DFT results

HSE06 hybrid DFT predicts that TiSr2GeN4 (space group #99) has a magnetization M of 0.00 μ_B/atom.
r2SCAN meta-GGA predicts that CsRb5O3 (space group Amm2) has a calculated density of 4.54 g cm⁻³, an E_hull (compound itself excluded from the hull) of 46 meV per atom and an energy of cohesion of 2.46 eV/atom.
r2SCAN meta-GGA predicts that arsenopyrite-type FeAsSe (no spin) has an E_f of -0.20 eV/atom.
HSEsol predicts that AlKTe2 (space group #140) has a theoretical smallest valence-to-conduction band separation at the same k-point of 2.55 eV, a theoretical E_g (with SOC) of 2.25 eV, a calculated density of 4.26 g cm⁻³ and an E_hull (compound itself excluded from the hull) of -74 meV per atom.
r2SCAN meta-GGA gives RuYSi (space group #62) a magnetization M of 0.00 μ_B/atom.
r2SCAN+rVV10 gives CdKGeAs2 (space group #2) a magnetization M of 0.00 μ_B/atom.
r2SCAN+U+rVV10 gives V7O6F2 (space group #166) an E_f of -2.29 eV/atom.
r2SCAN+rVV10 predicts that AgAuS (space group Cc) has a theoretical E_gap of 0.70 eV.
DFT (PBE) predicts that Li5ON (space group #194) has a calculated density of 1.79 g cm⁻³, an E_hull (compound itself excluded from the hull) of 40 meV per atom and an energy of cohesion of 3.31 eV/atom.
r2SCAN meta-GGA gives SrBF5 (space group #4) a magnetization M of 0.00 μ_B/atom.
DFT (PBE) gives AlGaNa2S4 (space group #7) an E_f of -1.09 eV/atom.
r2SCAN meta-GGA gives GdRh5Cd3B (space group P2/m) a calculated density of 10.71 g cm⁻³, an E_hull (compound itself excluded from the hull) of 116 meV per atom, an energy of cohesion of 4.43 eV/atom and an electronic DOS g(E_F) of 0.46 per eV per atom.
r2SCAN+rVV10 predicts that Bi2YO4Cl (space group #123) has an average volume per atom of 16.4 Å³/atom. Experiment gives it a volume of 16.46 Å³/atom (diffraction).
r2SCAN+rVV10 gives Cs2CdI4 (caesium tetraiodocadmate) (space group #121) a theoretical dE_g/d ln V of 0.22 eV, a dE_g/dP of -25.8 meV per GPa and a theoretical direct-gap volume deformation potential a_V of 0.22 eV.
band alignment in DD-RSH-CAM (as a correction to r2SCAN) gives the (001) face of Ti2Lu2O5Se2 (space group #139) (against: water) a conduction-band margin for HER at pH 7 from DD-RSH-CAM of -0.88 eV, an energy of the water oxidation level at pH 7 relative to the DD-RSH-CAM valence band maximum of 1.50 eV and a lesser of the H₂ and O₂ evolution margins in neutral water calculated with DD-RSH-CAM of -0.88 eV.
r2SCAN meta-GGA predicts that BOF (space group Amm2) has a magnetization M of 0.00 μ_B/atom.